Calculated properties

[PBEsol] Pd: direction-averaged Drude plasma frequency = 7.460 eV, ρ × λ (directional average) = 4.083 10⁻¹⁶ Ω m²; vs lab value: plasma energy 5.46 eV (Drude fit by eye to infrared optical constants)